Mg4SrBaSb4 (C2/m) was studied in DFT-PBEsol, where its formation energy equals -0.77 eV/atom.
ilmenite SnMgO3 was studied in DFT-PBE, where its formation energy equals -2.06 eV/atom.
Within DFT-r2SCAN, L12 Pd3Ti (Pm-3m) is found to have a formation energy of -0.66 eV/atom. Experiment gives Pd3Ti (P63/mmc) a formation enthalpy of -260 kJ/mol, or -0.674 eV per atom.
CoV3 (Pm-3n) was studied in DFT-r2SCAN, where its formation energy equals -0.17 eV/atom.
Within DFT-PBEsol, ordered Ta0.5Nb0.5B (P-6m2) is found to have a formation energy of -0.07 eV/atom.
Within DFT-PBEsol, Al2AgTi (I-4m2) is found to have a formation energy of -0.19 eV/atom.
ordered W0.5Mo0.5C (Imm2) was studied in SevenNet-0 (machine-learned potential), where its formation energy equals -0.09 eV/atom.
Within DFT-r2SCAN, MoNbTaP3 (P3m1) is found to have a formation energy of -0.92 eV/atom.